Calculated properties

RbNaCdO2 [#119] was studied in r2SCAN+rVV10, where its atomic volume equals 18.1 A^3/atom.
Ag7FeCr8Zr8S32 [#42] was studied in r2SCAN meta-GGA (remark: the magnetic order is undecided), where its maximum local magnetic moment equals 3.02 Bohr magnetons, its saturation magnetic polarisation Js equals 0.00 T, its magnitude of the spin polarisation P at the Fermi energy equals 0.00 % and its energy of the lowest non-ferromagnetic order relative to the ferromagnetic state equals -10 meV per magnetic atom.
Zr2Ge3 [#69] was studied in r2SCAN meta-GGA, where its heat of formation equals -0.66 eV/atom.
magnesium selenite [#15] was studied in HSE06 hybrid DFT, where its heat of formation equals -1.68 eV/atom. Experimentally, MgSeO3 (amorphous) has a formation enthalpy of -892.22 kJ/mol (298 K).
Sc2Pt5Ga [Pbam] was studied in r2SCAN meta-GGA, where its magnetic moment per atom equals 0.00 μ_B/atom.
Within r2SCAN+rVV10, hexagonal Mn5Si3 is found to have a maximum local magnetic moment of 3.24 Bohr magnetons, a saturation magnetic polarisation Js of 1.62 T, a magnitude of the spin polarisation P at the Fermi energy of 10 % and an energy of the lowest non-ferromagnetic order relative to the ferromagnetic state of 88 meV per magnetic atom. As measured, it has an ordered moment of 2.3 μB (for Mn, the largest of the sites' moments).
Within r2SCAN meta-GGA, F_i in MgRu2O6 [#136] (remark: with one O atom pushed out of its site, with the framework broken) is found to have a binding energy of a single interstitial F atom of -0.47 eV.
Within the study of a defect in HSE06 (with r2SCAN's lattice and size correction), Li_i in tungstic oxide [#14] is found to have a HSE06 donor ionization energy of 0.29 eV and a HSE06 ionization energy of the deepest defect level, measured from the nearer band edge of 0.29 eV.
Within r2SCAN meta-GGA, a (21-31) slab of Hf3Ru3SiAs2 [#189] is found to have a specific surface energy of 1.85 J m-2.
chalcopyrite MgSnSb2 (without spin polarization) was studied in r2SCAN+rVV10, where its theoretical density equals 4.68 g/cm^3 and its E_coh equals 2.91 eV/atom.
Within r2SCAN meta-GGA, Ba2InO3Cl [#129] is found to have an atomic volume of 19.4 A^3/atom.
PKU-5 (Al4B6O15) was studied in r2SCAN meta-GGA, where its compression modulus equals 113 GPa.
Ba3SbAs [#14] was studied in HSE06 hybrid DFT, where its calculated Eg (direct) equals 1.20 eV and its calculated band gap with SOC equals 1.10 eV.
A (210) slab of B27 titanium monosilicide was studied in RPBE, where its ΔE_H (RPBE) equals -0.08 eV, its ΔE_Cl (RPBE) equals -1.11 eV and its DFT-RPBE ΔΔE_ads(H − Cl) equals 1.03 eV.
Within r2SCAN+D4, TiGe16Si15S48 [#1] is found to have a compression modulus of 19 GPa.
A (10-10) slab of MAX-phase V2GaN was studied in r2SCAN meta-GGA, where its work function φ equals 3.93 eV.
Within r2SCAN meta-GGA, TbIrGa3 [#221] is found to have a shear modulus G of 64 GPa and a Young's modulus of 164 GPa.
Within r2SCAN meta-GGA, MnNb4S8 [#194] is found to have an atomic volume of 18.8 A^3/atom. In experiments on it, the volume is 18.39 Å³/atom (diffraction).
Within r2SCAN meta-GGA, CoIr [#141] is found to have a shear modulus G of 128 GPa and a Young's modulus of 332 GPa.
Sr3Ga4O9 [#2] was studied in HSE06 hybrid DFT, where its calculated band gap Eg equals 4.64 eV.
FeIr2 [#71] (pH: 0) was studied in a Pourbaix diagram (r2SCAN, with tabulated energies of ions and oxides), where its ΔG_pbx (pH 0, 0.3 V) equals 0.59 eV/atom, its fraction of non-O, non-H atoms dissolved or released as gas at pH 0 and 0.3 V equals 33 % and its volume ratio of oxygen-containing solid products to the parent phase at pH 0 and 0.3 V equals 0.0.
B_i in Ge5Si11 [#1] was studied in r2SCAN meta-GGA (remark: with the framework broken), where its binding energy of a single interstitial B atom equals -3.74 eV.
Within HSE06 hybrid DFT, double perovskite La2MgHfO6 is found to have a calculated Eg (direct) of 6.19 eV, a theoretical density of 7.29 g/cm^3 and an energy above the convex hull of competing phases of 14 meV per atom.
A (10-10) slab of KSnSb [#186] was studied in the study of adsorption in HSE06 (starting from r2SCAN+rVV10's structures), where its ΔE_ads(CO) at the HSE06 level equals -0.12 eV.
Within r2SCAN+rVV10, Cu2HgGeSe2S2 [C2] is found to have a calculated band gap Eg of 0.07 eV.
Within r2SCAN+rVV10, a (103) slab of AgCd2AlTe4 [#82] is found to have a specific surface energy of 0.48 J m-2.
lanthanum cuprate [#64] was studied in r2SCAN meta-GGA, where its atomic volume equals 13.7 A^3/atom. Experimentally, it has a volume of 13.58 Å³/atom (diffraction).
Within r2SCAN meta-GGA, Fe2Cu2Ga [R-3m] is found to have a compression modulus of 152 GPa.
Sr2Ti2O5 [#123] was studied in r2SCAN meta-GGA, where its magnetic moment per atom equals 0.00 μ_B/atom.
Within r2SCAN meta-GGA, D019 Ti3In is found to have a theoretical density of 5.97 g/cm^3, an energy above the convex hull of competing phases of 20 meV per atom, an E_coh of 4.29 eV/atom and a DOS(EF) of 0.68 per eV per atom.
Ti2ZnIn [#123] was studied in r2SCAN meta-GGA, where its magnetic moment per atom equals 0.00 μ_B/atom.
A (11-1) slab of NaErCl4 [#13] was studied in r2SCAN meta-GGA, where its specific surface energy equals 0.22 J m-2.